DFT results

When NaMnVF6 (space group P42nm) is calculated with r2SCAN meta-GGA, the highest spin magnetic moment among all atomic sites is 4.602 Bohr magnetons.
We ran HSE03 on rhombohedral Cs4 F12 Hg1 Ni3 (space group R-3m, #166) and found that its highest spin magnetic moment among all atomic sites is 1.775 Bohr magnetons.
When H4FeO2Cl2 (space group C2/m) (+1.5% biaxial strain in the (010) plane, other dimensions held) is calculated with PBEsol+U, the highest spin magnetic moment among all atomic sites is 3.777 Bohr magnetons.
When rhombohedral Bi1 O6 Sc2 Ti1 (space group R32, #155) is calculated with DFT-LDA, the highest spin magnetic moment among all atomic sites is 0.072 Bohr magnetons.
When monoclinic Cu10 Gd1 P4 (space group C2/m, #12) is calculated with PBE+U, the highest spin magnetic moment among all atomic sites is 6.920 Bohr magnetons.
We ran r2SCAN meta-GGA on triclinic Ca1 Co3 Cs4 F12 (space group P1, #1) and found that its highest spin magnetic moment among all atomic sites is 2.760 Bohr magnetons.
Measurements on GdCuSn (P63mc) find an ordered moment of 6 μB (polycrystal, for Gd, 4 K, neutron powder diffraction). When GdCuSn (space group P63mc) is calculated with DFT (PBE), the highest spin magnetic moment among all atomic sites is 6.805 Bohr magnetons.
We ran PBE+U on Cr2Ge2O7 (space group C2/m) and found that its highest spin magnetic moment among all atomic sites is 2.940 Bohr magnetons.
When monoclinic Bi2 Fe1 Mn1 O6 (space group P21/c, #14) is calculated with r2SCAN meta-GGA, the highest spin magnetic moment among all atomic sites is 4.040 Bohr magnetons.
We ran r2SCAN meta-GGA on orthorhombic Cr1 O7 Ti1 Y2 (space group Cmc21, #36) and found that its highest spin magnetic moment among all atomic sites is 2.050 Bohr magnetons.
In the lab, unstrained Co1 Ge1 Na2 O4 (phase not stated) shows an ordered moment of 3 μB (for Co, 1.2 K). When orthorhombic Co1 Ge1 Na2 O4 (space group Pmn21, #31) (-1% biaxial strain in the (100) plane) is calculated with DFT (PBEsol), the highest spin magnetic moment among all atomic sites is 2.487 Bohr magnetons, the strain energy is 1.397 meV/atom and the average in-plane stress (σ_xx + σ_yy)/2 (tensile > 0) is -1.485 GPa.
Measurements on Ba1 Fe2 O8 P2 (R-3) find an ordered moment of 5 μB (for Fe, powder neutron diffraction). We ran DFT (PBE) on triclinic Ba1 Fe2 O8 P2 (space group P-1, #2) and found that its highest spin magnetic moment among all atomic sites is 3.578 Bohr magnetons.
When CuMnO2 (C2/m) is measured, the ordered moment is 3.03 μB (for Mn, 4 K, neutron powder diffraction). When CuMnO2 (space group C2/m) is calculated with DFT (PBE), the highest spin magnetic moment among all atomic sites is 3.641 Bohr magnetons.
We ran DFT (PBE) on trigonal Mn1 Se2 Zn1 (space group P3m1, #156) and found that its highest spin magnetic moment among all atomic sites is 4.744 Bohr magnetons.
We ran r2SCAN meta-GGA on RbNa2NiF5 (space group P4/mbm) and found that its highest spin magnetic moment among all atomic sites is 1.720 Bohr magnetons.
We ran r2SCAN+rVV10 on monoclinic chromium(II) bromide (CrBr2) (space group C2/m, #12) (remark: not the ground state) and found that its highest spin magnetic moment among all atomic sites is 3.553 Bohr magnetons.